DFT results

| compound | symmetry | theory | remark | result | observed |
|---|---|---|---|---|---|
| alpha-HgS | - | PET-OMat-S+D3(BJ) (machine-learned potential) | without LO-TO splitting | ω_max(Γ) 321 cm^-1 | highest zone-centre phonon 342 cm⁻¹ (Raman and infrared spectroscopy) |
| MgZnSn4O10 | Amm2 | DFT-r2SCAN | - | E_form -1.94 eV/atom | - |
| Mo2SSe3 | P-3m1 | GFN1-xTB (tight binding) | doubtful: it relaxed to a cell whose proportions differ from the given one's by over 8% | volume 19.6 A^3/atom | - |
| Fe4Co3Ni | P4/mmm | EAM (force field) | - | volume 11.4 A^3/atom | - |